Computed values

Task: estimate the SevenNet-l3i5 (machine-learned potential) result for η-AuSn4 (space group Ccce) (+1.6% biaxial strain in (010), no Poisson relaxation) (remark: without LO-TO splitting).
Answer: highest phonon wavenumber at q = 0 (without LO–TO splitting) 110 cm⁻¹

Q: What does PBEsol+D3(BJ) give for LiTlS2 (space group P-4m2)?
A: The formation energy from the elements is -0.73 eV per atom.

Task: estimate the HSE06+D3(BJ) result for AuAsTe (space group Cm).
Answer: formation energy from the elements 0.05 eV per atom

Q: What does r2SCAN give for Fr2CuAgTiTe4 (space group C222)?
A: The minimum optical phonon frequency ω_min at the Γ point (imaginary modes negative) is 27.27 cm⁻¹.

Task: estimate the GFN1-xTB (tight binding) result for 3R-MoSSe (+0.75% biaxial strain parallel to (0001)) (remark: doubtful: it relaxed to a cell whose proportions differ from the given one's by over 8%).
Answer: volume 19.0 Å³ per atom

Q: What does r2SCAN give for Pb4Zn2Se3Te3 (space group Cm)?
A: The calculated bandgap energy is 0.69 eV.

Task: estimate the MS-B86bl result for Cd5Al3 (space group P4/mmm).
Answer: volume 20.0 Å³ per atom

Q: What does r2SCAN give for Ag4Br3I (space group Pm-3m)?
A: The formation energy from the elements is -0.50 eV per atom.

Q: What does evGW0@r2SCAN give for ScVO4 (space group C2/m)?
A: The calculated smallest valence-to-conduction band gap at the same k-point is 4.719 eV.
As measured, ScVO4 (I41/amd) has an optical gap of 3.49 eV (77 K, lowest band of the luminescence excitation spectrum).

Task: estimate the PBEsol result for TaNbNi2Ga2 (space group P-4m2).
Answer: volume 15.3 Å³ per atom

Q: What does PET-MAD-S 1.6 (machine-learned potential) give for Nb4TiMo3 (space group P4/mmm)?
A: The Hill-averaged shear modulus G_H is 50.54 GPa, the Young's modulus (Voigt–Reuss–Hill average) is 134.9 GPa, the c11 is 240.8 GPa, the c12 is 83.95 GPa, the c13 is 94.59 GPa and the c33 is 199.8 GPa.

Q: What does HSE06 give for PtCu3 (space group Pm-3m) (+1% uniaxial strain along [110]) (remark: without LO-TO splitting)?
A: The highest phonon wavenumber at q = 0 (without LO–TO splitting) is 224 cm⁻¹.

Q: What does evGW0@r2SCAN give for CdZn3Se4 (space group R3m) (+2.4% biaxial strain in the (11-20) plane)?
A: The calculated bandgap energy is 1.81 eV.
In the lab, CdZn3Se4 (alloy, F-43m) shows a band gap of 2.46 eV (film, 15 K, photoluminescence).

Q: What does HSE06 give for CuGaSeTe (space group I212121) (+2.4% biaxial strain parallel to (100))?
A: The volume is 25.3 Å³ per atom.

Task: estimate the HISS result for Cs3LaSc2S6 (space group Cm) (remark: doubtful).
Answer: directionally averaged hole effective mass (harmonic mean) 0.739 m₀

Task: estimate the r2SCAN result for Rb2NiBr5 (space group I4mm) (on the lattice of Cs2NiBr5).
Answer: minimum optical phonon frequency ω_min at the Γ point (imaginary modes negative) 24.04 cm⁻¹

Q: What does EAM (force field) give for NiAgCu3 (space group Imm2) (+3% biaxial strain in (001), no Poisson relaxation) (remark: without LO-TO splitting)?
A: The highest phonon wavenumber at q = 0 (without LO–TO splitting) is 229 cm⁻¹.

Task: estimate the PBEsol result for W4MoAl (space group P4/mmm).
Answer: formation energy from the elements 0.10 eV per atom

Task: estimate the PBEsol result for ZnCd2O3 (space group Cmc21).
Answer: volume 14.5 Å³ per atom

Task: estimate the LDA result for wurtzite ZnTe (space group P63mc) (+2.4% biaxial strain in the (0001) plane, other dimensions held).
Answer: strain-induced change in total energy 12.09 meV/atom and average of the two in-plane principal stresses (tension taken as positive) 2.889 GPa

Q: What does PET-OMAD-S (machine-learned potential) give for Cd2HgZnTe4 (space group Amm2)?
A: The minimum optical phonon frequency ω_min at the Γ point (imaginary modes negative) is 17.22 cm⁻¹, the average lattice thermal conductivity at 300 K is 1.455 W/(m·K) and the direction-averaged lattice contribution to the thermal conductivity at 300 K with every element isotopically pure is 1.466 W/(m·K).

Task: estimate the PET-OMat-S (machine-learned potential) result for HfPdTe4 (space group P-3m1).
Answer: c44 7.99 GPa, Poisson's ratio (Voigt–Reuss–Hill average) 0.268, polycrystalline longitudinal elastic wave velocity v_l 2.307 km/s, polycrystalline transverse sound velocity 1.300 km/s and Debye temperature from elastic constants 140.1 K

Q: What does DD-RSH-CAM give for K3ClBr2 (space group P-3m1) (0.5 GPa)?
A: The calculated bandgap energy is 8.04 eV.

Q: What does rVV10+U give for cubic perovskite CaFeO3 (remark: without LO-TO splitting)?
A: The highest phonon wavenumber at q = 0 (without LO–TO splitting) is 584 cm⁻¹.